DFT results

HSE06 gives SrBaP2F10 (Imm2) (on the lattice of BaSrB2F10) a calculated band gap of 5.57 eV.

r2SCAN-L predicts that Ta2B (I4/mcm) (+4.5% biaxial strain in the (001) plane) has a calculated band gap of 0.00 eV. In experiments on unstrained Ta2B (C16 (Al2Cu type), I4/mcm), the band gap is 0 eV (a metal, no gap).

HSE06 predicts that TlIF6 (R-3m) (on the lattice of CsIF6) has a calculated band gap of 4.88 eV.

rev-vdW-DF2 predicts that Zr2HfSe6 (P-31m) (P-31m order with 67% unlike pairs) has a calculated band gap of 0.28 eV.

HSE06 gives Sn3Y (P4/mmm) (on the lattice of NpSn3) a calculated band gap of 0.00 eV.

HSE06 gives orthorhombic WO3 (Pbcn) (at 4 GPa) a calculated band gap of 2.93 eV. In the lab, WO3 (P21/c) at ambient pressure shows a band gap of 2.7 eV.

PBEsol+DMFT gives TiPt3Se6Te2 (P3m1) (on the lattice of HfPt3Se6Te2) a calculated band gap of 0.00 eV.

HSE06 predicts that SnMn2Ge (I4mm) has a calculated band gap of 0.00 eV.

PBEsol+DMFT gives CoMoNb2 (P4/mmm) a calculated band gap of 0.00 eV.

r2SCAN gives MnP-type PdSi (Pnma) (at 4.5 GPa) a calculated band gap of 0.00 eV. As measured, PdSi (B31, Pnma) at ambient pressure has a band gap of 0 eV (a metal, no gap).

r2SCAN predicts that Pb3SnO (Pm-3m) has a calculated band gap of 0.00 eV.

SCAN+rVV10 gives Ca2GeS4 (P21/m) (-2.4% uniaxial strain along [001]) a calculated band gap of 2.55 eV.

HSE06 gives In3B5P6As2 (R3m) a calculated band gap of 0.00 eV.

vdW-DF2 predicts that AuAgLi2P4 (P1) has a calculated band gap of 0.31 eV.

HSE06 gives Ni4FePd4 (I4/mmm) a calculated band gap of 0.00 eV.

HSE06 predicts that Pt2Sn2TiS10 (P3m1) (on the lattice of TiSn2Pt2Se10) has a calculated band gap of 0.81 eV.

LDA predicts that C10H24P2O4 (C2/m) (-1% uniaxial strain along [001]) has a calculated band gap of 3.25 eV.

r2SCAN gives Si5Ge4Sn (Imm2) (+1.2% uniaxial strain along [001]) a calculated band gap of 0.29 eV.

HSE06 predicts that Pt4P2O9 (Pnma) has a calculated band gap of 1.39 eV.

HSE06 predicts that MgSr2Cl6 (C2/m) has a calculated band gap of 5.66 eV.

HSE03 predicts that WPb3O6 (Fm-3m) has a calculated band gap of 0.90 eV.

r2SCAN gives double perovskite NbLa2LiO6 (-1.2% biaxial strain in the (001) plane) a calculated band gap of 3.99 eV.

HSE06+D3(BJ) predicts that TiWS4 (P-6m2) has a calculated band gap of 0.00 eV.

HSE06 predicts that Ru4AuGa5 (P4/mmm) has a calculated band gap of 0.00 eV.

GLLB-SC predicts that Al6GaNAs6 (Cm) (-2.4% uniaxial strain along [100]) has a calculated band gap of 1.43 eV.

r2SCAN gives Zn3Mg4O7 (R3m) a calculated band gap of 3.05 eV.

LDA gives Ge3Bi2Te6 (R3m) (at 2 GPa) a calculated band gap of 0.00 eV. Experimentally, Ge3Bi2Te6 (R-3m) at ambient pressure has a band gap of 0.24 eV (0 K, intrinsic conductivity against temperature).

HSE12s gives Zn3CdS2Se2 (Pmm2) a calculated band gap of 2.36 eV.

optB86b-vdW gives Sn4CuPt3Ba2 (P-4m2) a calculated band gap of 0.00 eV.

WC predicts that pilsenite (Bi4Te3) has a calculated band gap of 0.00 eV.

HSE06 predicts that WTi3N6 (Cmc21) has a calculated band gap of 1.85 eV.

HSE12 predicts that IrRe3 (Pm-3m) (+2% biaxial strain in the (001) plane) has a calculated band gap of 0.00 eV.